First-principles data

| formula | symmetry | system | method | result | expt. |
|---|---|---|---|---|---|
| CdSnO<sub>3</sub> (cadmium metastannate) | Pnma | point defect Tl<sub>Cd</sub>, 1 in 8 | DFT (r2SCAN) | theoretical maximum gap around the Fermi energy 1.140 eV; theoretical energy separation between the highest filled and lowest empty states 0.000 eV | undoped CdSnO3 (Pnma): band gap = 3.0 eV (powder) |
| Cs<sub>2</sub>SnF<sub>6</sub> (cesium hexafluorostannate) | Fm-3m | point defect K<sub>Cs</sub>, 25% K | hybrid DFT (HSE06) | theoretical maximum gap around the Fermi energy 7.856 eV; theoretical energy separation between the highest filled and lowest empty states 7.856 eV | - |
| GaAlBAs3 | Imm2 | neutral Ga vacancy, 54-atom cell | hybrid DFT (HSE06) | theoretical maximum gap around the Fermi energy 0.873 eV; theoretical energy separation between the highest filled and lowest empty states 0.000 eV | - |
| ordered Hg<sub>0.5</sub>Zn<sub>0.5</sub>S<sub>0.75</sub>Se<sub>0.25</sub> | Pm | - | GW (G0W0 from r2SCAN) | theoretical maximum gap around the Fermi energy 1.037 eV; theoretical energy separation between the highest filled and lowest empty states 1.037 eV | - |
| Ag<sub>2</sub>GeSSe<sub>2</sub> | Cmc2<sub>1</sub> | point defect Si<sub>Ge</sub>, 1 in 6 | B3LYP | theoretical maximum gap around the Fermi energy 1.410 eV; theoretical energy separation between the highest filled and lowest empty states 1.410 eV | - |
| RbVN<sub>2</sub> | Fd-3m | point defect C<sub>N</sub>, 1 in 16 | AM05 | theoretical maximum gap around the Fermi energy 0.246 eV; theoretical energy separation between the highest filled and lowest empty states 0.000 eV | - |
| MgB4 | Pnma | Be substituting for Mg, 1 in 8 | DFT (PBEsol) | theoretical maximum gap around the Fermi energy 0.224 eV; theoretical energy separation between the highest filled and lowest empty states 0.224 eV | - |
| SrClBr | Pm | neutral point defect Va<sub>Br</sub> (3-fold site), 24-atom cell | hybrid DFT (HSE06) | theoretical maximum gap around the Fermi energy 4.133 eV; theoretical energy separation between the highest filled and lowest empty states 0.938 eV; cell spin magnetic moment 1 μ_B; highest spin moment of any atom 0.036 μ_B | - |